DFT results

| Crystal | Symmetry | Case | lab value | Theory | Computed electronic band gap [eV] |
|---|---|---|---|---|---|
| cesium iodide (CsI) | - | film, in (110) orientation,, about 10 Å thick, with Rb for the outermost Cs | - | HSE06 | 3.86 |
| ordered In0.5Ga0.5Se0.5Te0.5 | P3m1 | 2D sheet, 1 layer | - | LDA | 0.34 |
| SnSSe | P21/m | sheet, 2 layers | SnSSe (alloy, P-3m1): band gap = 1.59 eV (nanostructure, diffuse reflectance) | r2SCAN+D3(BJ) | 1.07 |
| MoN | - | (11-20) film, about 9 Å thick | - | PBEsol | 0.00 |
| ordered In0.5Ga0.5AlO3 | Cm | - | - | LDA | 2.59 |
| GeBi2Te4 | R-3m | 2D sheet, 2 layers | bulk GeBi2Te4 (R-3m): band gap = 0.18 eV | rev-vdW-DF2 | 0.65 |
| L12 VIr3 | - | - | - | revPBE | 0.00 |
| kotulskite (PdTe) | P63/mmc | (11-20) surface, 8.4 Å film | bulk PdTe (NiAs type, P63/mmc): band gap = 0 eV (a metal, no gap) | LDA | 0.00 |